DFT results

Q: What does DFT (PBEsol) give for Ni7Ge [Fm-3m] (+3.6% (001) biaxial strain)?
A: The V/N is 10.9 Å³/atom.

Q: What does PET-OMat-S (machine-learned potential) give for Sr4Ir4CdInSi2 [I4mm]?
A: The V/N is 24.6 Å³/atom.

Task: estimate the DFT (LDA) result for AgAuCdGeTe4 [I-4].
Answer: V/N 29.9 Å³/atom

Task: estimate the hybrid DFT (HSE06) result for BaAu [R-3m].
Answer: V/N 41.9 Å³/atom
When BaAu (Pnma) is measured, the volume is 32.83 Å³/atom (diffraction).